Simulation summary

Formula, Space group, System, Theory, Remark, Result, lab value
hexagonal RbBaLuF₆, P-6, -, DFT-PBEsol, -, total magnetic moment per atom 0.00 μB/atom, -
orthorhombic Cs₂LiVO₄, Cmc2₁, -, DFT-PBE, -, E_form -2.26 eV atom⁻¹, -
tetragonal K₄CuSe₃, I4/m, without spin polarization, DFT-r2SCAN, -, E_form -1.03 eV atom⁻¹, -
monoclinic FeTaV₂O₈, Cm, -, r2SCAN+U, -, volume 12.2 A^3/atom, -
orthorhombic MgPtSi, Pnma, -, DFT-r2SCAN, -, volume 16.0 A^3/atom, -
RbB2F7, C2, -, DFT-r2SCAN, -, density ρ 2.77 g/cm³; decomposition energy (negative if stable) 11 meV/atom; energy of cohesion 5.03 eV atom⁻¹, -
triclinic Bi₂Cd₃O₆, P-1, -, DFT-r2SCAN, -, E_form -1.18 eV atom⁻¹, -
cubic Ag₇GeO₄, F-43m, -, DFT-r2SCAN, -, total magnetic moment per atom 0.00 μB/atom, -
B2 PrZn, -, element: H, DFT-r2SCAN, 4f levels left out, average binding energy Eb of H in the voids of the host lattice 0.54 eV atom⁻¹; volume expansion upon H insertion 13.7 %; number of H atoms inserted per formula unit 3; E_hull of the H-filled phase (that phase excluded from the hull) 80 meV/atom, -
Ruddlesden-Popper barium orthoplumbate, I4/mmm, "gap: HSE06, wavelength: 589, thickness: 500", "an independent-particle absorption spectrum (r2SCAN, shifted to HSE06's gap)", -, computed optical absorption edge minus bandgap 0.70 eV; difference in optical absorption threshold between polarizations 0.02 eV; abs. coeff. (589 nm) 0.00 per μm; maximum theoretical power conversion efficiency (PCE) of a solar absorber layer 500 nm thick 2.4 %; 589 nm refractive index 2.17; birefringence Δn at 589 nm 0.102, -
triclinic sodium iron trifluoride, P-1, -, r2SCAN+U, -, computed minimum vertical gap between the valence and conduction bands 3.18 eV, -
monoclinic CrVCl₄, C2/c, -, r2SCAN+U+rVV10, -, "largest site-resolved magnetic moment 3.44 Bohr magnetons; μ_0M_s 0.00 T; lowest energy among non-FM spin configurations, referenced to FM -27 meV per magnetic atom", -
cubic Ta₃Ru, Pm-3n, -, DFT-r2SCAN, -, density ρ 15.80 g/cm³; energy of cohesion 7.84 eV atom⁻¹; density of states at the Fermi energy 0.64 per eV per atom, -
YbNiBiF, P4/nmm, -, DFT-r2SCAN, -, density ρ 10.24 g/cm³; decomposition energy (negative if stable) 108 meV/atom; energy of cohesion 4.09 eV atom⁻¹; density of states at the Fermi energy 0.77 per eV per atom, -
hexagonal La₃HfSb₂As₃, P6₃/mcm, -, DFT-r2SCAN, -, E_form -1.40 eV atom⁻¹, -
orthorhombic iron monoxide, Pnma, -, r2SCAN+U, -, "largest site-resolved magnetic moment 3.30 Bohr magnetons; μ_0M_s 0.00 T; lowest energy among non-FM spin configurations, referenced to FM -71 meV per magnetic atom", "FeO (Fm-3m): ordered moment = 4.03 μB (for Fe, for the composition Fe₀.₉₉O, at 8 K, by neutron diffraction, on a powder)"
monoclinic CuMnVO₆, P2₁/m, -, r2SCAN+U, -, volume 11.9 A^3/atom, -
triclinic BeB₃P₃O₁₃, P1, -, DFT-r2SCAN, -, electronic part of the relative permittivity at the r²SCAN level 2.46, -
trigonal KAg(CN)₂, P-31m, -, DFT-r2SCAN, -, volume 22.5 A^3/atom, KAg(CN)2 (P-31c): volume = 23.02 Å³/atom (diffraction)
monoclinic copper(II) oxysulfate, C2/m, -, r2SCAN+D4, -, E_form -1.11 eV atom⁻¹, formation enthalpy = -927.6 kJ/mol (298 K)
cubic ferric fluoride, Pm-3m, -, r2SCAN+U, -, transport spin polarization for the optimal current direction 0.0 %; maximal altermagnetic spin-splitting energy 0.00 eV; mean altermagnetic spin-splitting energy ⟨ΔE⟩ 0.000 eV, -
LiGeReO6, P312, -, DFT-r2SCAN, -, E_form -1.72 eV atom⁻¹, -
cubic WFe₂Be, Fm-3m, -, DFT-PBE, -, density ρ 11.19 g/cm³; decomposition energy (negative if stable) 16 meV/atom; energy of cohesion 5.60 eV atom⁻¹; density of states at the Fermi energy 0.04 per eV per atom, -
monoclinic ZnB₂S₄, Pc, -, DFT-r2SCAN, -, computed bandgap 3.23 eV, -